First-principles data

| Formula | Space group | Method | Remark | Result | expt. |
|---|---|---|---|---|---|
| Be2CeN2 | I4/mmm, No. 139 | DFT (r2SCAN) | - | largest atomic moment 1.24 μB; magnetisation 0.00 T; size of the spin polarisation at Fermi level 0.0 % | - |
| Cu: the Cu(111) surface with 1 O and 1 Si added, structure 59f825 | - | Our DFT code (PBEsol) | - | energy from the start -0.27 eV | - |
| ZnK2P2O6 | P-421m, No. 113 | DFT (r2SCAN) | - | magnetic moment 0.00 μB per atom | - |
| Ce in a {Lu10Ca2}[Al4Hf2Sc2](Al12)O48 host | - | ΔSCF with PBEsol | - | emission energy 2.635 eV | - |
| RhNi8Ca3 | R-3m, No. 166 | DFT (r2SCAN) | - | formation energy -0.16 eV per atom | - |
| V2HfN | P4/nmm, No. 129 | r2SCAN+rVV10 | - | formation energy -1.03 eV per atom | - |
| BCl3 (T = 120 °C) | - | PySCF (B3LYP, small basis) | - | saddle energy on oxide 0.41 eV; reaction energy on oxide -0.56 eV; log10 of the selectivity for oxide -3.48; log10 of the exposure that coats the hole, in Pa·s 3.54 | - |
| Bi2TlO2Cl5 | C2221, No. 20 | HSE06+D3 | - | computed least direct gap 3.35 eV; density 6.30 g/cm³ | - |
| Al2RuNi(110) surface | Fm-3m, No. 225 | RPBE | - | adsorption energy of Cl by RPBE -0.93 eV; adsorption energy of OH by RPBE -0.48 eV; adsorption energy of Cl less that of OH by RPBE -0.45 eV | - |
| ScTi2Sb | Cmcm | r2SCAN+rVV10, with faces that a learned potential relaxed and DFT didn't | - | formation energy of a 5 nm particle, from slabs that a learned potential relaxed and DFT didn't -0.389 eV per atom | - |
| Ba3Te2O9 | P63/mmc, No. 194 | DFT (r2SCAN) | - | density 5.90 g/cm³; energy above competing phases 54 meV/atom; cohesive energy 4.69 eV/atom | - |
| KSiBO4 | I-4, No. 82 | hybrid DFT (HSE06) | - | computed least direct gap 7.19 eV | - |
| Ga4Pd3 | R-3m, No. 166 | DFT (r2SCAN) | - | volume 15.8 Å³ per atom | - |
| ZrScTe4 | P2/m, No. 10 | DFT (PBE) | - | magnetic moment 0.00 μB per atom | - |
| Si: the Si(001) surface with 3 O added, structure 5391d0 | - | Our DFT code (PBEsol) | - | energy from the start -4.79 eV | - |
| SrS2(112) surface | I4/mcm, No. 140 | r2SCAN+rVV10 | - | surface energy 0.71 J/m² | - |
| AlGaSeS2 | P-3m1, No. 164 | r2SCAN+rVV10 | - | density 3.78 g/cm³; energy above competing phases 43 meV/atom; cohesive energy 4.07 eV/atom | - |
| EuNa2O2 | P-3m1, No. 164 | DFT (r2SCAN) | the magnetic order is undecided | magnetic moment 1.39 μB per atom | - |
| Pd2LuCa | Fm-3m, No. 225 | DFT (PBE) | - | density 8.44 g/cm³; energy above competing phases 35 meV/atom; cohesive energy 4.15 eV/atom; states at Fermi level 0.51 per eV per atom | - |
| Ir3OsNi4(112) surface | P-4m2, No. 115 | RPBE | - | adsorption energy of N by RPBE -0.43 eV; adsorption energy of O by RPBE 0.06 eV; adsorption energy of N less that of O by RPBE -0.49 eV | - |
| zircon-type VDyO4 | - | hybrid DFT (HSE06) | 4f levels left out | computed least direct gap 4.49 eV | band gap 3.72 eV (powder, diffuse reflectance) |
| HgTiO3 | R-3c | hybrid DFT (HSE06) | - | computed least direct gap 2.82 eV | - |
| K5AlS4 | I222 | hybrid DFT (HSE06) | - | computed band gap 3.33 eV | - |
| ZrCu2Cl6 | C2, No. 5 | DFT (r2SCAN) | - | volume 24.0 Å³ per atom | - |